| compound | symmetry | case | observed | functional | cell volume per atom [Å³ per atom] |
|---|---|---|---|---|---|
| P2TeS2 | C2/m, no. 12 | - | - | r²SCAN+rVV10 | 23.2 |
| Sc4AsTe3 | I4/mmm | - | - | r²SCAN+rVV10 | 24.1 |
| MgBeSi2As4 | I-4, no. 82 | - | - | r2SCAN meta-GGA | 21.1 |
| Zr3Se4 | Cmmm, no. 65 | - | - | r2SCAN meta-GGA | 22.4 |
| Sr3P2 | I-42d, no. 122 | spin-unpolarized | - | r2SCAN meta-GGA | 30.5 |
| A-site-ordered perovskite CaCu3Ru4O12 | - | - | volume = 10.25 Å³/atom (diffraction) | r2SCAN meta-GGA | 10.2 |
| α-Si3N4 | P31c, no. 159 | - | volume = 10.49 Å³/atom (diffraction) | r²SCAN+rVV10 | 10.4 |
| Ba2InOsO6 | Fm-3m, no. 225 | - | - | r2SCAN meta-GGA | 14.0 |
| BiCo3O8 | P41, no. 76 | - | - | r²SCAN+U | 11.7 |
| β-Sn | I41/amd | - | volume = 27.05 Å³/atom (diffraction) | r2SCAN meta-GGA | 27.6 |
| AlSI | P21/c | - | - | r2SCAN meta-GGA | 31.4 |
| Cu2B2TeSe3 | C2, no. 5 | - | - | HSE06 hybrid DFT | 18.1 |